Computed values

PBEsol run on BeCd6S3Te4 (#160) finished: cell volume per atom = 28 Å³ per atom
MACE-MPA-0 (machine-learned potential) run on Ni2Pd2Au3In2 (P-1), P-1 order with 57% unlike pairs finished: cell volume per atom = 16 Å³ per atom
r²SCAN run on Nb3Ir4Ge4 (Immm) finished: cell volume per atom = 16 Å³ per atom
PET-OMat-S (machine-learned potential) run on NiTaSi (#62) finished: cell volume per atom = 14 Å³ per atom
PBEsol run on LTO CuLa2O4 finished: cell volume per atom = 13 Å³ per atom [measured: volume = 13.63 Å³/atom (diffraction)]
PBEsol run on Ga2MnSbO8 (#65), at 20 GPa finished: cell volume per atom = 9 Å³ per atom
HSE06 run on AuCuSr4Sb2 (#123) finished: cell volume per atom = 31 Å³ per atom
GFN1-xTB (tight binding) run on Al5Ga3As8 (#8) finished: cell volume per atom = 23 Å³ per atom
r²SCAN run on BiY2Te (#74) finished: cell volume per atom = 30 Å³ per atom
PBEsol run on PdBaP2 (#63) finished: cell volume per atom = 20 Å³ per atom
HISS run on cubic double perovskite NbAlSr2O6 finished: cell volume per atom = 12 Å³ per atom
PBEsol run on BiLiCa (#194) finished: cell volume per atom = 25 Å³ per atom
r²SCAN run on B6AlPSb6 (#44) finished: cell volume per atom = 18 Å³ per atom
PET-OMat-S (machine-learned potential) run on Al4Cr3 (#139) finished: cell volume per atom = 14 Å³ per atom
r²SCAN run on In2CuPdNi2 (#187) finished: cell volume per atom = 15 Å³ per atom
SevenNet-l3i5 (machine-learned potential) run on Ca2Fe2Cu (Immm) (remark: not the ground state; doubtful: it relaxed to a cell whose proportions differ from the given one's by over 8%) finished: cell volume per atom = 21 Å³ per atom
MACE-MPA-0 (machine-learned potential) run on Co2SrSiGe (#107) finished: cell volume per atom = 17 Å³ per atom
PBEsol run on Pt5Mo3 (#25) finished: cell volume per atom = 15 Å³ per atom
r²SCAN run on TaCo2Al (Fm-3m) finished: cell volume per atom = 13 Å³ per atom
r²SCAN run on Ga (#166), -2.25% biaxial strain parallel to (0001) finished: cell volume per atom = 21 Å³ per atom [measured: unstrained Ga (Cmcm): volume = 18.63 Å³/atom (220 K, diffraction)]
r²SCAN run on NaAgTa2N4 (P1) finished: cell volume per atom = 15 Å³ per atom
PET-OMAD-S (machine-learned potential) run on HfZrAg8 (C2/m) finished: cell volume per atom = 17 Å³ per atom
HSE06 run on ZnCd3Se4 (#160) finished: cell volume per atom = 27 Å³ per atom
r²SCAN run on ZnMgCd6S6Se2 (#42), +1.2% biaxial strain parallel to (010) finished: cell volume per atom = 25 Å³ per atom